TaBa2RbO5 (No. 71) / DD-RSH-CAM / computed band gap 6.19 eV
GaN (No. 160), (0001) biaxial strain, ε = +1.6% / Tersoff (force field) / volume 11.6 Å³ per atom [observed: unstrained GaN (P63mc): volume = 11.52 Å³/atom (diffraction)]
RbCsBr2F2 (No. 107) / hybrid DFT (HSE06) / mean electron mass 1.23 electron masses
CaO (No. 194), (0001) biaxial strain, ε = +0.75% / r²SCAN+D4 / volume 13.8 Å³ per atom [observed: unstrained CaO (Fm-3m): volume = 13.95 Å³/atom (298 K, diffraction)]
TiLiNO (No. 59) / DFT (PBEsol) / energy of formation -2.12 eV per atom
Sc2AgAsSe2 (No. 119) / BEEF-vdW / hole mass (harmonic mean over directions) 1.011 m_e / shear modulus (Hill average) 8.42 GPa / Young's modulus (Hill average) 23.80 GPa / elastic constant C11 63.21 GPa / elastic constant C12 37.29 GPa
Mo2AgLaO8 (No. 82), (001) biaxial strain, ε = -1.5% / DFT (PBEsol) / static permittivity 13.9
TiP-type ZrAs (P63/mmc), +5.4% shear strain between [11-20] and [0001] / rev-vdW-DF2 / density of states within about 0.2 eV of the Fermi level 0.325 states/eV per atom / energy relative to the unstrained cell 21.35 meV/atom / shear stress 6.198 GPa
Pt2MoW (No. 123), with the lattice vectors of WMoRh2 / SOGGA / density of states within about 0.2 eV of the Fermi level 0.961 states/eV per atom / mean Fermi velocity 3.753 10⁵ m/s
W2InScN6 (No. 6), (100) biaxial strain, ε = -1% / hybrid DFT (HSE06) / lowest optical phonon at the zone centre (negative if imaginary) 58.52 cm⁻¹
Heusler AlCo2Ti, (001) biaxial strain, ε = +3.6% / DFT (r2SCAN) / density 6.283 g/cm³ / mean distance to the nearest neighbour 2.550 Å / shortest distance from Co to its first shell of neighbours 2.550 Å / longest distance from Co to its first shell of neighbours 2.550 Å / strain normal to the (001) plane -2.671 %
BiLi2Rb2Cs2Sb (No. 6) / DFT (r2SCAN) (remark: doubtful) / mean electronic relative permittivity 5.868 / long-wavelength refractive index (mean over directions) 2.422